Simulation summary

| Crystal | Space group | Functional | Result | observed |
|---|---|---|---|---|
| SrSiAs₂ | I4̄2d | HSE06 hybrid DFT | theoretical least direct gap 1.58 eV; theoretical band gap with spin-orbit coupling 1.34 eV | - |
| Ba₆As₂IBr₃ | C2/m | r²SCAN+rVV10 | volume 37.7 Å³/atom | - |
| Ca₂InN | Cmcm | r2SCAN meta-GGA | field gradient Vzz (In) 14.4 ×10²¹ V/m²; field gradient's asymmetry (In) 0.28; quadrupole coupling size (In) 270 MHz; highest NQR line (In) 44.6 MHz; field gradient Vzz (N) 1.71 ×10²¹ V/m²; field gradient's asymmetry (N) 0.77 | - |
| Na3TbDy2O6 | C2/m | r²SCAN shifted to the HSE06 gap | refractive index at 589 nm (perpendicular to the ab plane) 1.78; refractive index at 589 nm (along a) 1.88; refractive index at 589 nm (along b) 1.88 | - |
| Ca₃LaSb₃ | P2₁3 | r²SCAN+rVV10 | bulk modulus 46 GPa | - |
| Pd₂AgBi | Fm3̄m | r2SCAN meta-GGA | nearest neighbours (Pd–Ag) 2.87 Å; nearest neighbours (Pd–Bi) 2.87 Å | - |
| Ca₂CuIn₃ | Cm | r2SCAN meta-GGA | colour CIELAB (L*) 83; colour CIELAB (a*) -2; colour CIELAB (b*) 5; colour CIELAB (C*) 5 | - |
| Mn₅Cr₃O₁₆ | Cm | r²SCAN+U | hole mass (along a) 1.6 m_e; hole mass (along b) 3.0 m_e; hole mass (along c) 35 m_e | - |
| Ba₅YO₆ | C2/m | r2SCAN meta-GGA | colour CIELAB (L*) 25; colour CIELAB (a*) -2; colour CIELAB (b*) -15; colour CIELAB (C*) 16 | - |
| TaNb₂S₆ | C2/m | r²SCAN+rVV10 | formation energy -1.19 eV/atom | - |
| SnAsTe₃ | P2₁/m | HSE06 hybrid DFT | theoretical band gap 0.00 eV | - |
| HfNiZnAl | F-43m | r2SCAN meta-GGA | absorption of a small sphere in water (400 to 700 nm) 13 μm²/μm³; absorption of a small sphere in water (700 to 1350 nm) 5.3 μm²/μm³ | - |
| Li3Cr2TiO6 | P-1 | r²SCAN+U | formation energy -2.55 eV/atom | - |
| CsAgCl₂ | Cmcm | HSE06 hybrid DFT | theoretical least direct gap 4.25 eV; theoretical band gap with spin-orbit coupling 3.77 eV | band gap = 4.17 eV (powder, UV-vis absorption) |
| SrLaMnTaO₆ | Pc | r²SCAN+U | field gradient Vzz (Sr) -4.86 ×10²¹ V/m²; field gradient's asymmetry (Sr) 0.38; quadrupole coupling size (Sr) 35.9 MHz; highest NQR line (Sr) 5.91 MHz; field gradient Vzz (La) -10.8 ×10²¹ V/m²; field gradient's asymmetry (La) 0.34 | - |
| FePt₂Ag | R3̄m | r2SCAN meta-GGA | states at the Fermi level per eV per atom of its element (Fe 3d) 0.74; states at the Fermi level per eV per atom of its element (Pt 5d) 0.47; states at the Fermi level per eV per atom of its element (Ag 4d) 0.039 | - |